First-principles data

Calculations on super-tetragonal bismuth iron oxide (+0.8% biaxial strain in the (001) plane) with rev-vdW-DF2 yield an electron effective mass of 1.83 m_e.

Calculations on vacancy-ordered double perovskite cesium chlorostannate (Fm-3m, cubic) (+2.4% biaxial strain in the (001) plane, other dimensions held) with r²SCAN yield a mean distance to the nearest neighbour of 2.746 Å, a shortest distance from Cs to its first shell of neighbours of 3.758 Å and a longest distance from Cs to its first shell of neighbours of 3.799 Å.

Calculations on InGa4AlN6 (Cm) (+1% uniaxial strain along [100]) with HSE06@PBE yield a calculated smallest direct gap of 2.870 eV.

With GLLB-SC, we obtain for aluminum(III) oxide (Al2O3) (R3m, rhombohedral) a hole mass (harmonic mean over directions) of 0.892 m_e.

Calculations on VWNb2O8 (C2/m, monoclinic) with GGA-PBE (remark: not the ground state) yield a formation energy of -2.31 eV/atom.

Calculations on ordered ZnS0.75Se0.25 (Pm, monoclinic) with LDA yield a hole mass (harmonic mean over directions) of 0.397 m_e.

With LDA, we obtain for anhydrite (anhydrous calcium sulfate) (Cmcm, orthorhombic) (-1.5% biaxial strain in the (010) plane) an energy relative to the unstrained cell of 3.012 meV/atom and a mean in-plane stress, positive in tension of -2.752 GPa.

With Stillinger-Weber (force field), we obtain for 10H-zinc monosulfide (+1.5% biaxial strain in the (0001) plane) a volume of 20.0 Å³/atom. Experimentally, unstrained ZnS (10-layer polytype, P63mc) has a volume of 19.76 Å³/atom (diffraction).